KCaLaF6 (space group P-6) by HSE06 hybrid DFT → computed bandgap energy 9.4 eV
PtIBr (space group Cm) by r²SCAN+rVV10 → atomic volume 30 Å³ per atom
TlCuSe (space group Pnma) by r2SCAN meta-GGA → E_f -0.3 eV atom⁻¹ [experimental value: TlCuSe (P4/nmm): formation enthalpy = -81.37 kJ/mol (298 K, EMF)]
AgAuF9 (space group P1) by GGA-PBE → total magnetic moment per atom 0.0 μB/atom
BaMnAsH (space group P4/nmm), double counting: following, kelvin: 600 by PBEsol+DMFT at 600 K → minimum of the magnetic-ion character at the VBM and at the CBM (DMFT, 0 if gapless or if the gap is set by a wide band) 27 %
SrPb3 (space group P6_3/mmc) by DFT-LDA → E_f -0.4 eV atom⁻¹
Cs5V2As4 (space group I222) by HSE06 hybrid DFT → computed smallest valence-to-conduction band separation at the same k-point 1.07 eV
1:2 ordered perovskite Ba3MgTa2O9 by DD-r²SCANH with spin-orbit coupling → computed bandgap energy 5.8 eV
K3Au3Bi2 (space group I-43m) by HSE06 hybrid DFT → computed smallest valence-to-conduction band separation at the same k-point 0.60 eV
K2MnPdCl6 (space group P2_1/m) by r²SCAN+U → total magnetic moment per atom 0.0 μB/atom
RbPdCN (space group P4mm) by r²SCAN+rVV10 → E_f -0.2 eV atom⁻¹
La4B2Cl5 (space group Immm), non-spin-polarized by r2SCAN meta-GGA → G-modulus 19.6 GPa, E-modulus 49.2 GPa
La2BrCl5 (space group Pm) by r²SCAN+rVV10 → atomic volume 27 Å³ per atom
CsLi2Br3 (space group Immm) by r²SCAN+rVV10 → atomic volume 28 Å³ per atom
LiCuFeF6 (space group P42nm) by GGA-PBE → maximum on-site magnetic moment 3.79 μ_B, saturation magnetic polarisation Js 0.45 T, magnitude of the spin polarisation of the Fermi-level density of states 100 %, energetic preference for ferromagnetism over the lowest-lying alternative ordering 6 meV per magnetic atom
BiTeCl (space group P6_3mc), gap: HSE06, wavelength: 589, thickness: 500 by r²SCAN+D4 with independent particles and HSE06's gap, where absorption reaches 1 per μm (remark: by direct transitions alone, 0.32 eV above the indirect gap) → E(α = 1 μm⁻¹) 2.15 eV
YMnNi4 (space group F-43m) by r2SCAN meta-GGA → crystallographic density Dx 7.70 g/cm³, energy relative to competing phases 15 meV per atom, cohesive energy per atom 4.64 eV atom⁻¹, D(EF) 0.82 per eV per atom
Al2(BO3)F3 (space group P321) by r2SCAN meta-GGA → atomic volume 9 Å³ per atom
defect chalcopyrite CdGa2Se4 by HSE06, on r²SCAN+rVV10's cells → HSE06 band gap pressure coefficient 47 meV per GPa, HSE06 hydrostatic gap deformation potential ∂Eg/∂ln V -1.93 eV
Y2Cu2O5 (space group C2/c) by r2SCAN meta-GGA → E_f -2.4 eV atom⁻¹ [experimental value: Y2Cu2O5 (Pna21): formation enthalpy = -2210 kJ/mol (powder, 298.15 K)]
RbScCl3 (space group P6_3/mmc) by r²SCAN+rVV10 (remark: the magnetic order is undecided) → maximum on-site magnetic moment 0.12 μ_B, saturation magnetic polarisation Js 0.02 T, magnitude of the spin polarisation of the Fermi-level density of states 52 %, energetic preference for ferromagnetism over the lowest-lying alternative ordering -2 meV per magnetic atom
BaCo2P4 (space group I4/mmm), non-spin-polarized by r2SCAN meta-GGA → E_f -0.7 eV atom⁻¹
MgTeO3 (space group R-3) by GGA-PBE → atomic volume 18 Å³ per atom
FeN (space group P6_3mc) by r2SCAN meta-GGA → E_f -0.1 eV atom⁻¹
Sc2Al (space group P63/mmc) by r2SCAN meta-GGA → atomic volume 21 Å³ per atom
Rb2NaOsO6 (space group Fmm2) by r²SCANh → total magnetic moment per atom 0.0 μB/atom
CuMnF4 (space group I4/mcm) by r2SCAN meta-GGA → maximum on-site magnetic moment 4.34 μ_B, saturation magnetic polarisation Js 0.70 T, energetic preference for ferromagnetism over the lowest-lying alternative ordering -48 meV per magnetic atom
NaMnCrS4 (space group Imma) by GGA-PBE → crystallographic density Dx 3.09 g/cm³, energy relative to competing phases 86 meV per atom, cohesive energy per atom 3.76 eV atom⁻¹
KMoBr4 (space group P2/c) by r²SCAN+rVV10 → E_f -1.1 eV atom⁻¹
MgBe(SO4)2 (space group C2) by HSE06 hybrid DFT → computed smallest valence-to-conduction band separation at the same k-point 8.14 eV
BeB2C2 (space group Pm) by HSE06 hybrid DFT → computed bandgap energy 2.4 eV
PbPd3O4 (space group Pm-3n) by GGA-PBE → G-modulus 52 GPa, E-modulus 140 GPa